{"formula": "CsAsO₂", "sg": "Pbcm", "xc": "r²SCAN+rVV10", "volume [Å³/atom]": 21}
{"formula": "LiSr₂CuO₄", "sg": "I4/mmm", "xc": "r²SCAN", "volume [Å³/atom]": 13}
{"formula": "brannerite-type ZnV2O6", "sg": "C2/m", "observed": "ZnV2O6 (C2): volume 11.07 Å³/atom (diffraction)", "xc": "r²SCAN+rVV10", "volume [Å³/atom]": 11}
{"formula": "ZnHTe", "sg": "P3m1", "xc": "r²SCAN", "volume [Å³/atom]": 20}
{"formula": "VOF₃", "sg": "Cc", "observed": "VOF3 (P21/c): volume 13.02 Å³/atom (183 K, diffraction)", "xc": "r²SCAN+rVV10", "volume [Å³/atom]": 12}
{"formula": "SrAlH₄Cl", "sg": "P3m1", "xc": "r²SCAN", "volume [Å³/atom]": 14}
{"formula": "ThCo₂Si₂", "sg": "I4/mmm", "xc": "r²SCAN", "volume [Å³/atom]": 16}
{"formula": "Sr₂ScO₃Cl", "sg": "P4/nmm", "xc": "r²SCAN+rVV10", "volume [Å³/atom]": 17}
{"formula": "K₂Cd₂O₃", "sg": "P2₁/c", "observed": "volume 18.24 Å³/atom (diffraction)", "xc": "r²SCAN", "volume [Å³/atom]": 18}
{"formula": "LaPdGe3", "sg": "I4mm", "xc": "r²SCAN", "volume [Å³/atom]": 20}
{"formula": "K₂ZnO₂", "sg": "Ibam", "xc": "r²SCAN+rVV10", "volume [Å³/atom]": 16}
{"formula": "Rh2Ir2Pt", "sg": "C2/m", "xc": "r²SCAN", "volume [Å³/atom]": 14}